Simulation summary

AM05 predicts that the Sc-Ta-Fe compound Sc2TaFe2 (space group Cmmm, orthorhombic) has a computed E_gap of 0.0 eV.
r2SCANh predicts that α-Al4SiC4 (-1% uniaxial strain along [0001]) has a computed E_gap of 2.0 eV. When unstrained Al4SiC4 (hexagonal wurtzite-type Al4SiC4, P63mc) is measured, the band gap is 2.5 eV (phase modulated spectroscopic ellipsometry).
PBEsol predicts that CsMnRuO6 (space group P-31m) has a computed E_gap of 0.0 eV.
HSE06 gives Cs2Na2HfSe4 (space group C222) a computed E_gap of 3.4 eV.
HISS+SOC gives C5H5BrIN (space group P21/m, monoclinic) a computed E_gap of 3.2 eV.
HISS gives the manganese tantalum selenide MnTaSe3 (space group P21/m, monoclinic) a computed E_gap of 0.0 eV.
TPSSh predicts that Mg2Hg3SeSTe3 (space group C2221, orthorhombic) has a computed E_gap of 0.9 eV.
r2SCAN predicts that the strontium lanthanum ruthenium germanide SrLaRu2Ge2 (space group P4mm, tetragonal) (+2.25% shear strain between [100] and [001]) has a computed E_gap of 0.0 eV.
rVV10 gives C4H10Se (space group P21) (at 3 GPa) a computed E_gap of 3.1 eV.
SCAN predicts that the manganese ruthenium zinc carbide Mn2RuZnC (space group P4/mmm, tetragonal) (remark: not the ground state) has a computed E_gap of 0.0 eV.
PBE0 gives the barium lanthanum aluminum oxide BaLaAlO4 (space group Imma, orthorhombic) a computed E_gap of 4.2 eV.
EV93 predicts that Ruddlesden–Popper Sr3Ti2O7 (space group I4/mmm) (-4.5% biaxial strain in the (110) plane, other dimensions held) has a computed E_gap of 2.2 eV. Experimentally, unstrained Sr3Ti2O7 (I4/mmm) has a band gap of 3.14 eV (powder, UV-visible diffuse reflectance).
r2SCAN gives the Cr-Ir compound Cr5Ir (space group P4/mmm, tetragonal) (-2% biaxial strain in the (100) plane) (remark: doubtful) a computed E_gap of 0.0 eV.
HSE06 predicts that the yttrium silver silicide Y2Ag5Si2 (space group P4/mmm, tetragonal) (on the lattice of Y2Pd5Si2) has a computed E_gap of 0.0 eV.
HSE06 gives Ac2S2Te (space group P-3m1, trigonal) a computed E_gap of 3.1 eV.
sX-LDA gives 1T-TiS2 (space group P-3m1) (-2% uniaxial strain along [0001]) a computed E_gap of 0.4 eV. In the lab, unstrained TiS2 (C6, P-3m1) shows an optical gap of 0.7 eV (298 K, Ti1+xS2, x near 0).
r2SCAN0 gives Cd2Hg4S3Se3 (space group P3m1, trigonal) (+3.6% biaxial strain in the (0001) plane, other dimensions held) a computed E_gap of 1.1 eV.
r2SCAN0 gives Ba2Ca2Cd2AsPBi2 (space group Cm, monoclinic) a computed E_gap of 1.7 eV.
vdW-DF3-opt1 predicts that C12H14Cl2N2O8 (space group P-1, triclinic) (at 3 GPa) has a computed E_gap of 3.3 eV.
HSE06+D3 predicts that rhombohedral Bi2Se3 (space group R-3m) (+0.5% uniaxial strain along [11-20]) has a computed E_gap of 0.9 eV. As measured, unstrained Bi2Se3 (R-3m) has a band gap of 0.3 eV (298 K).
PBEsol gives Sc5P4Sb (space group R-3m) a computed E_gap of 0.0 eV.
LAK predicts that the Pd-In-Sn compound Pd3InSn2 (space group P-6m2, hexagonal) (at 4 GPa) has a computed E_gap of 0.0 eV.
r2SCAN predicts that Ga2SeTe2 (space group Imm2) (+2.25% uniaxial strain along [100], other dimensions held) has a computed E_gap of 1.4 eV. Measurements on unstrained Ga2SeTe2 (defect zincblende with ordered vacancy planes, F-43m) find a band gap of 1.22 eV (optical transmission and reflectance).
HSE06 gives Al3Cu7 (space group Cm) (on the lattice of Ni3Cu7) a computed E_gap of 0.0 eV.